First-principles data

LDA gives SiZr2GeO8 [Pmm2] (under an applied pressure of 1 GPa) a calculated minimum direct energy gap of 1.565 eV. PBE+U predicts that rutile NiF2 [P42/mnm] has a calculated minimum direct energy gap of 5.293 eV. As measured, NiF2 (P42/mnm) has a band gap of 9.0 eV. r2SCAN predicts that aurous bromide [I41/amd] (under an applied pressure of 2 GPa) has a calculated minimum direct energy gap of 2.051 eV. mBJ gives paraelectric LiNbO3 [R-3c] (+1.5% biaxial strain in the (0001) plane) a calculated minimum direct energy gap of 3.467 eV. In experiments on unstrained LiNbO3 (R3c), the smallest direct gap is 3.9 eV (single crystal, 298 K, direct transition). revPBE gives cubic perovskite lead(II) titanate a calculated minimum direct energy gap of 1.748 eV. GW (G0W0 from PBE) gives silicon(IV) selenide [Ibam] (+1.5% equibiaxial strain in (100)) a calculated minimum direct energy gap of 3.254 eV. HSE06 gives brookite titanium(IV) oxide (biaxially strained by +3% in the (100) plane, cell otherwise fixed) a calculated minimum direct energy gap of 4.080 eV. Experimentally, unstrained TiO2 (brookite, Pbca) has a band gap of 3.2 eV. PW91 predicts that lonsdaleite (C) [P63/mmc] (-4.5% biaxial strain in the (10-10) plane, other dimensions held) has a calculated minimum direct energy gap of 4.104 eV. Measurements on unstrained C (diamond, Fd-3m) find a smallest direct gap of 7.02 eV (single crystal, 295 K, reflectance). PBE gives defect chalcopyrite cadmium selenogallate [I-4] a calculated minimum direct energy gap of 1.298 eV. As measured, it has a smallest direct gap of 2.41 eV (optical absorption). revTPSS gives cubic calcium titanium trioxide a calculated minimum direct energy gap of 2.429 eV. In experiments on CaTiO3 (orthorhombic perovskite, Pnma), the smallest direct gap is 3.5 eV (Gamma-Gamma, approximate). HSE06 gives a two-dimensional structure of ordered WTe1.5S0.5 (+1.5% in-plane biaxial strain) a calculated minimum direct energy gap of 1.629 eV. r2SCAN gives wurtzite gallium monoarsenide [P63mc] a calculated minimum direct energy gap of 0.965 eV. In experiments on GaAs (F-43m), the band gap is 1.42 eV (298 K, direct). HSE06@PBE gives ordered Ge0.25Si0.75 [P-4m2] (-1% equibiaxial strain in (100)) a calculated minimum direct energy gap of 1.022 eV. PBE0 predicts that hafnium(IV) oxide [P42/nmc] has a calculated minimum direct energy gap of 7.128 eV. Experiment gives HfO2 (phase not stated) a smallest direct gap of 5.9 eV. vdW-DF-cx predicts that Ca2Zn5O7 [R3m] has a calculated minimum direct energy gap of 1.194 eV. HSE06@PBE predicts that ordered ZnS0.5Te0.5 [P3m1] (under uniaxial strain of -1.5% in the [1-100] direction) has a calculated minimum direct energy gap of 0.988 eV. HSE06@PBE predicts that Al3P2As [P3m1] (on the lattice of Ga3P2As) has a calculated minimum direct energy gap of 3.286 eV. LDA (VWN) predicts that stishovite (silicon(IV) oxide) (+4.5% [110] uniaxial strain, lateral dimensions fixed) has a calculated minimum direct energy gap of 4.726 eV. In the lab, unstrained SiO2 (P42/mnm) shows an optical gap of 8.75 eV (single crystal, 290 K, optical absorption threshold). HSE06 gives ordered Hf0.5Ti0.5O2 [Pc] (-0.8% equibiaxial strain in (001)) a calculated minimum direct energy gap of 4.747 eV. GW (G0W0 from LDA) predicts that ordered MoS1.5Te0.5 [P3m1] has a calculated minimum direct energy gap of 1.295 eV. HSE06@PBE predicts that a two-dimensional structure of indium(II) telluride (at the lattice parameters of InSe) has a calculated minimum direct energy gap of 2.269 eV. PBE0 predicts that BaCaHf2O6 [P4/mmm] has a calculated minimum direct energy gap of 6.306 eV. PBE+rVV10L predicts that trigermanium tetranitride [I-43d] has a calculated minimum direct energy gap of 1.704 eV. r2SCAN predicts that ordered Mg0.25Zn0.75O [P3m1] (-2% equibiaxial strain in (0001)) has a calculated minimum direct energy gap of 1.649 eV. In experiments on Mg0.25Zn0.75O (alloy, P63mc), the band gap is 3.83 eV (film, optical absorption).